{"compound": "CuMo2NbS6(100)", "space_group": "Pnma", "system": "against: TiO2", "method": "HSE06, as a correction to r2SCAN+rVV10", "ionisation energy by HSE06 [eV]": 4.54, "electron affinity by HSE06 [eV]": 3.56}
{"compound": "SrCu2O4", "space_group": "I41/a", "system": "(001) surface, slab: large", "method": "the study of adsorption in HSE06 (starting from r2SCAN's structures)", "adsorption energy of OH by HSE06 [eV]": 1.71}
{"compound": "O6V2Zn", "space_group": "C2/c", "method": "r2SCAN+U", "net magnetic moment [μB per atom]": 0.0}
{"compound": "CsCuPo3Th(101)", "space_group": "Pnma", "method": "r2SCAN+rVV10", "surface energy [J/m²]": 0.2}
{"compound": "Zr2Be15Al2", "space_group": "R-3m", "method": "DFT-r2SCAN", "bulk modulus [GPa]": 126}
{"compound": "wurtzite AsGa", "method": "r2SCAN+rVV10", "volume [Å³ per atom]": 22, "observed": "AsGa (F-43m): volume 22.59 Å³/atom (diffraction)"}
{"compound": "CeCu3Gd11O24Sr(101)", "space_group": "P1", "method": "DFT-r2SCAN", "remark": "may be polar", "surface energy [J/m²]": 1.1}
{"compound": "In4S6Se2Sn", "space_group": "R3m", "method": "r2SCAN+rVV10", "volume [Å³ per atom]": 24}
{"compound": "O3ScTi", "space_group": "R-3", "method": "r2SCAN+U (on a learned potential's structures, which DFT didn't relax again where its forces were small, with any size correction from that potential's own relaxations)", "remark": "here with no correction for the supercell's size", "migration barrier for O by vacancies along the easiest path [eV]": 0.94}
{"compound": "CsRbSiTe3", "space_group": "P-1", "method": "DFT-HSE06", "calculated least direct gap [eV]": 1.99}
{"compound": "MgO4Sc2", "space_group": "Cmcm", "method": "DFT-r2SCAN", "density [g/cm³]": 3.89, "energy above competing phases [meV/atom]": 135, "cohesive energy [eV/atom]": 6.48}
{"compound": "O2Sb2Sr5", "space_group": "Pnma", "method": "DFT-r2SCAN", "net magnetic moment [μB per atom]": 0.0}
{"compound": "O8Rb3W2", "space_group": "C2/c", "method": "DFT-r2SCAN", "remark": "the magnetic order is undecided", "net magnetic moment [μB per atom]": 0.1}
{"compound": "B2LaLuO6", "space_group": "Pmc2_1", "method": "DFT-r2SCAN", "shear modulus [GPa]": 57, "Young's modulus [GPa]": 151}
{"compound": "AlLi5Te4(110)", "space_group": "Pmmn", "system": "against: InP", "method": "HSE06, as a correction to r2SCAN+rVV10", "ionisation energy by HSE06 [eV]": 6.41, "electron affinity by HSE06 [eV]": 3.34}
{"compound": "Al2Ce", "space_group": "I4_1/amd", "method": "DFT-r2SCAN", "largest atomic moment [μB]": 0.99, "magnetisation [T]": 0.00, "size of the spin polarisation at Fermi level [%]": 0.00, "lead of parallel spins over the best other order [meV per magnetic atom]": -7, "observed": "Al2Ce (Fd-3m): ordered moment 0.53 μB (for Ce)"}